First-principles data

- Cu2CaSi2 in I4/mmm: PET-OMAD, Reuss's bound at 300 K (on a structure that the potential relaxed and DFT didn't) Reuss bulk modulus at 300 K by a learned potential 82 GPa [experiment: bulk modulus = 93 GPa]
- BiSn4TlBa2 in R-3m: a learned potential, on a structure that the potential relaxed and DFT didn't volume by a learned potential, on a structure that it relaxed and DFT didn't 32.64 Å³ per atom, formation energy by a learned potential, on a structure that it relaxed and DFT didn't -0.504 eV per atom, energy above rivals by a learned potential, on a structure that it relaxed and DFT didn't 42 meV per atom
- KB5C in Pmc21: r²SCAN magnetic moment 0.0 μB/atom
- MnAgAs in P4/nmm: r²SCAN density-of-states mass of the electrons 0.12 mₑ, electron mass in the lightest direction 0.10 mₑ, electron mass in the heaviest direction 0.22 mₑ, electrons' distance to the next band at their edge 1.27 eV, density-of-states mass of the holes 1.80 mₑ, hole mass in the lightest direction 1.06 mₑ
- NaSnAs in P63mc: r²SCAN magnetic moment 0.0 μB/atom
- delafossite copper scandium oxide in R-3m: HSE06, on the structure from r2SCAN electronic permittivity in HSE06 4.65
- RhGeSi2As3 in P1: r2SCAN+rVV10 static dielectric constant 20
- SbOBr (antimony oxybromide) in Pcca: r2SCAN with independent particles and HSE06's gap, where absorption reaches 1 per μm (remark: 0.55 eV above the gap) photon energy at which absorption reaches 1 per μm 3.92 eV
- PdPtTe3 in R-3m: optB86b-vdW magnetic moment 0.0 μB/atom
- PbRh in P63/mmc: r²SCAN computed band gap 0.0 eV
- zircon-type thorium germanate: r²SCAN volume 14 Å³/atom [experiment: volume = 14.24 Å³/atom (diffraction)]
- AuBI4 in P-42c, temperature: 300, bands: hse06, carriers: holes, doping: 19: strained cells' stresses (r2SCAN+rVV10) longitudinal modulus, as AMSET was given it 27 GPa
- Mo2TiScC4 in P-3m1, at: M: r2SCAN, harmonic lowest optical phonon at Γ (negative if imaginary) by r2SCAN 120 cm⁻¹, highest phonon at Γ without the LO shift by r2SCAN 721 cm⁻¹, lowest phonon among the waves that double the cell (negative if imaginary) by r2SCAN 57 cm⁻¹, most imaginary phonon (negative, or 0 if there is none) by r2SCAN 0 cm⁻¹, top of the phonon spectrum by r2SCAN 721 cm⁻¹, mean phonon frequency by r2SCAN 414 cm⁻¹
- zincblende beryllium sulfide: PBEsol, Reuss's bound at 300 K Reuss bulk modulus at 300 K by PBEsol 93.5 GPa [experiment: bulk modulus = 105 GPa]
- HgAuNa4 in I422: GGA-PBEsol magnetic moment 0.0 μB/atom
- TiAl3-type InPd3 in I4/mmm: r²SCAN formation energy -0.5 eV/atom
- BaAuSnBi in Cmcm: PBEsol, harmonic lowest optical phonon at Γ (negative if imaginary) by PBEsol -22 cm⁻¹, highest phonon at Γ without the LO shift by PBEsol 159 cm⁻¹, lowest phonon among the waves that double the cell (negative if imaginary) by PBEsol -12 cm⁻¹, most imaginary phonon (negative, or 0 if there is none) by PBEsol -22 cm⁻¹, top of the phonon spectrum by PBEsol 159 cm⁻¹
- Cd2MgTeO6 in P21/c: r2SCAN+rVV10 electron effective mass 0.27 m_e
- CdZrB2O6 in R-3: HSE computed band gap 5.9 eV
- Sc2LiF7 in P4/mbm: HSE computed least direct gap 7.93 eV
- RaHfN2 in P4/nmm: r²SCAN computed least direct gap 1.67 eV
- Zn2PtLa6 in P-62m: GGA-PBEsol formation energy -0.4 eV/atom
- BaGeTeS in Pmn21: an independent-particle absorption spectrum (r2SCAN, shifted to HSE06's gap) electronic permittivity by independent particles 10.69, long-wave birefringence by independent particles 0.388, long-wave refractive index by independent particles 3.27, spread of the onset of absorption between polarisations 0.44 eV, computed height of the onset of absorption above the band gap 0.08 eV
- Ga3Si2HSe3 in P-3m1: r2SCAN+rVV10 computed band gap 1.6 eV